First-principles data

- orthorhombic NiGe (space group Pnma): DFT (PBEsol) calculated bandgap 0.00 eV
- InGa3PSb3 (space group P3m1), -3% uniaxial strain along [1-100]: PBEsol+D3(BJ) electronic density of states near the Fermi level (within about 0.2 eV) 0.088 states/eV per atom
- Mg₂SeTe (space group P3m1, trigonal): DFT (PBEsol) minimum optical phonon frequency ω_min at the Γ point (imaginary modes negative) 45.25 cm⁻¹, mean clamped-ion dielectric constant 5.272, static refractive index n(0) averaged over directions 2.296, n_e − n_o 0.036
- La₂RhPtGa₆ (space group Amm2, orthorhombic): rev-vdW-DF2 (remark: doubtful: it includes the strain energy of another functional's geometry) mixing enthalpy with respect to I4mm LaPtGa₃ and I4mm LaRhGa₃ 1.206 meV per atom
- Pb₃SSe₂ (space group C2/c, monoclinic): DFT-LDA formation energy -0.54 eV/atom
- rock-salt BaO, +2.4% (001) biaxial strain: HSE06 hybrid DFT calculated min. direct gap 3.118 eV; vs measured: unstrained BaO (NaCl type, Fm-3m): smallest direct gap 3.98 eV (single crystal, 2 K, direct gap at X point)
- ScRhNi₂ (space group P4/mmm, tetragonal), cell parameters taken from ScRhPt₂: r2SCAN meta-GGA (remark: without LO-TO splitting) maximum zone-center phonon frequency (no LO-TO splitting) 203 cm⁻¹
- Cd2SSe (space group I41/amd), at 2 GPa: DFT (PBEsol) electronic density of states near the Fermi level (within about 0.2 eV) 0.196 states/eV per atom
- Mo₂N (space group I4₁/amd, tetragonal): HSE06 hybrid DFT average volume per atom 11.7 Å³/atom; vs measured: volume 11.76 Å³/atom (diffraction)
- CsRbTe₂ (space group Pmc2₁, orthorhombic): vdW-DF-cx calculated min. direct gap 1.048 eV
- Li₂PbBr₄ (space group C2/m, monoclinic): PET-MAD-S 1.6 (machine-learned potential) average volume per atom 30.5 Å³/atom
- GeSb₂Te₄ (space group R3m, rhombohedral): rev-vdW-DF2 average volume per atom 31.7 Å³/atom